| Formula | Space group | System | Method | Remark | Result | expt. |
|---|---|---|---|---|---|---|
| tetragonal YPaO4 | No. 141 | - | DFT-r2SCAN | - | wavenumber of the lowest-lying optical phonon at the Brillouin zone centre (negative if imaginary) 137.6 1/cm; relative permittivity εr (electronic contribution, averaged over directions) 5.011; directionally averaged long-wavelength refractive index 2.239; linear birefringence (e-ray index minus o-ray index) 0.049 | - |
| PbCdPF | P4/nmm | - | rVV10 | without LO-TO splitting | highest-frequency Γ mode without LO–TO splitting 278 1/cm | - |
| ScInAlN3 | P3m1 | - | DFT-PBEsol | - | wavenumber of the lowest-lying optical phonon at the Brillouin zone centre (negative if imaginary) 131.9 1/cm; relative permittivity εr (electronic contribution, averaged over directions) 8.224; directionally averaged long-wavelength refractive index 2.868; linear birefringence (e-ray index minus o-ray index) -0.004 | - |
| monoclinic Ta3NbCN3 | No. 8 | P = 12 GPa | DFT-PBEsol | - | electronic density of states near the Fermi level (within about 0.2 eV) 0.299 states/eV per atom | - |
| zinc-blende aluminium arsenide | No. 216 | (001) biaxial strain, ε = -1% | DFT-PBE | without LO-TO splitting | highest-frequency Γ mode without LO–TO splitting 352 1/cm | unstrained AlAs (zinc blende, F-43m): highest zone-centre phonon = 363 cm⁻¹ (Raman) |
| hexagonal RbAu5 | No. 191 | - | DFT-PBE | - | formation energy -0.20 eV atom⁻¹ | - |
| monoclinic SnGa4Se7 | No. 7 | uniaxial strain ε = -0.5% along [001] | PET-OMAD-S (machine-learned potential) | - | ΔE vs. the undeformed cell 0.096 meV per atom; applied uniaxial stress (σ > 0 for tension) -0.233 GPa | - |
| rhombohedral CdPtH6 | No. 148 | P = 6 GPa | DFT-PBEsol | - | atomic volume 7.9 Å^3/atom | - |